Computed values

formula; space group; case; lab value; functional; calculated smallest direct gap [eV]
boron nitride; No. 42; two-dimensional crystal, 4 layers; BN (hexagonal (layered), P63/mmc): smallest direct gap = 6.42 eV (film, 300 K, photocurrent excitation spectroscopy); DFT-PBE; 4.091
CuPt-ordered InGaP2; R3m; (11-20) surface, 6.0 Å film; bulk InGaP2 (CuPt-ordered, R3m): band gap = 1.8 eV (298 K, spontaneously ordered sample, approximate value); DFT-PBEsol; 0.671
In4Ga2TeSe5; Cm; -; -; HSE06@PBE; 0.891
wurtzite boron phosphide (101̄0) surface; -; 11.0 Å film; BP (F-43m): smallest direct gap = 4.25 eV (film, photo- and electroreflectance); SCAN; 1.802